Computed values

When zinc-blende tin carbide is calculated with DFT-LDA, the bulk modulus is 131 GPa.
We ran revPBE on Ge4SnSiN8 in R3m (+1% biaxial strain in the (0001) plane, other dimensions held) and found that its conduction-band effective mass is 0.18 m0.
We ran r2SCAN+D4 on CsCdSb in P4/nmm, No. 129 and found that its bulk modulus is 21 GPa.
When B2 NiTi in Pm-3m, No. 221 is calculated with GGA-PBE, the cell volume per atom is 14 Å³ per atom. When NiTi (P21/m) is measured, the volume is 13.73 Å³/atom (diffraction).